Computed values

Compound  Space group  Case  Functional  Remark  Result  experimental value
Al<sub>4</sub>PAsSb<sub>2</sub>  Cm, no. 8  +2% biaxial strain parallel to (100)  PBE+D3(BJ)  -  m<sub>h</sub>* (harmonic average over directions) 0.209 mₑ; strain energy per atom 8.052 meV per atom; average in-plane stress (tensile positive) 2.573 GPa  -
NbVO4  Cmmm  +2.25% uniaxial strain along [001], other dimensions held  HSE06 hybrid DFT  -  magnetic moment per atom 0.33 Bohr magnetons per atom  -
tetragonal perovskite BTO  -  +2% strain applied along the [100] axis  rigid-ion Morse (force field)  doubtful  lowest optical phonon frequency at Γ (imaginary shown as negative) 189.2 cm⁻¹  -
beta-silicon nitride  -  -  MS2  doubtful: it includes the strain energy of another functional's geometry  formation energy -1.18 eV/atom  formation enthalpy = -828 kJ/mol (powder, 298.15 K, fluorine combustion calorimetry)